Calculations on α-CF$_4$ (at p = 2 GPa) with r2SCAN+D4 yield a volume of 10.8 Å³ per atom. In the lab, CF4 (C2/c) at ambient pressure shows a volume of 13.28 Å³/atom (diffraction).